## cesium thallium silver telluride (CsTlAgTe$_{2}$) in C2/m
r2SCAN+rVV10 results
atomic volume: 40 Å³/atom

## La$_{6}$P$_{3}$Se$_{2}$S in C2/m
r2SCAN+rVV10 results
atomic volume: 27 Å³/atom

## BaAgAuSe2 in Cmme
r2SCAN+rVV10 results
atomic volume: 25 Å³/atom

## tetragonal SrC$_{2}$ in I4/mmm
r2SCAN results
atomic volume: 19 Å³/atom
experiment: volume = 19.09 Å³/atom (diffraction)